At the revTPSS level, Sc3In2GaN6 (P3m1, trigonal) shows a hole mass (harmonic mean over directions) of 0.446 m_e. According to DFT (LDA), LaBiAl2O6 (P4/mmm, tetragonal) has a mean electron mass of 0.42 electron masses. At the MACE-MPA-0 (machine-learned potential) level, La4YLuO9 (Cm) (+1% biaxial strain in the (100) plane) shows an energy relative to the unstrained cell of 0.424 meV/atom and a mean in-plane stress, positive in tension of 0.440 GPa. According to DFT-r2SCAN, WMo3N2 (Cm, monoclinic) ((001)-plane biaxial strain: -3%) has a volume of 12 Å³ per atom. At the DFT-PBEsol level, TaSi (Cmmm, orthorhombic) shows a transverse speed of sound in a polycrystal of 2.870 km/s and an elastic Debye temperature of 383.2 K. According to r²SCAN+D3(BJ), orthorhombic Sb2Se3 ((100)-plane biaxial strain: -0.75%) has an energy relative to the unstrained cell of 0.768 meV/atom and a mean in-plane stress, positive in tension of -0.566 GPa. At the DFT-PBE level, Li2MnF6 (P-31c, trigonal) (uniaxial strain ε = +4.5% along [0001]) shows a lattice constant a of 4.967 Å, a lattice constant c of 9.422 Å, a density of 3.016 g/cm³, a mean distance to the nearest neighbour of 1.895 Å, a shortest distance from Mn to its first shell of neighbours of 1.837 Å and a longest distance from Mn to its first shell of neighbours of 1.837 Å. At the revPBE+D3(BJ) level, a sheet of BiSb5Se3Te6 (+0.75% uniaxial strain along the shortest lattice vector) shows an ionization potential of 5.0 eV. According to DFT-PBEsol, NbC (P63/mmc) (on the lattice of NbN) has a bulk modulus of 395 GPa. Experimentally, unstrained NbC (Fm-3m) has a bulk modulus of 296 GPa. According to DFT-PBE, α-NaOH (Cmcm, orthorhombic) has a mean electron mass of 0.50 electron masses. At the DFT-PBE level, SnPF (P3m1, trigonal) shows a mean electron mass of 0.57 electron masses. At the DFT-PBEsol level, tetragonal PbTiO3 (P4mm, tetragonal) ((001)-plane biaxial strain: -1%) (remark: doubtful) shows a birefringence (extraordinary less ordinary index) of -0.107. At the DFT-PBE level, BaMg2PAs (P4mm, tetragonal) shows a density of 3.297 g/cm³, a mean distance to the nearest neighbour of 2.702 Å, a lattice constant a of 4.504 Å, a lattice constant c of 7.245 Å and a mean distance from the Mg site to its 4 nearest neighbours of 2.672 Å. At the HSEsol level, CdCl2 (P-4m2, tetragonal) shows a theoretical band gap of 4.2 eV. As measured, CdCl2 (R-3m) has a band gap of 6.4 eV (single crystal, near-normal-incidence reflectance). According to PET-OMAD-S (machine-learned potential), In2GaP2Sb (P3m1) has a volume of 26 Å³ per atom. According to PET-OMat-S (machine-learned potential), cubic BaZrO3 has a longitudinal speed of sound in a polycrystal of 6.681 km/s, a transverse speed of sound in a polycrystal of 3.890 km/s and an elastic Debye temperature of 518.8 K. As measured, it has a Debye temperature of 544 K (from elastic constants, ultrasonic pulse echo).